Simulation summary

compound  symmetry  case  lab value  theory  volume [Å³/atom]
LaTi2Ir2  I4/mmm  -  -  WC  19.6
vanadium  Im-3m  +0.75% uniaxial deformation along [111]  unstrained V (Im-3m): volume 13.86 Å³/atom (diffraction)  DFT (r2SCAN)  13.3
antimony  C2/m  -  Sb (R-3m): volume 29.96 Å³/atom (4 K, diffraction)  optB88-vdW  34.2
Mg2Cd4TeSSe4  C2/m  -  -  AM05  22.3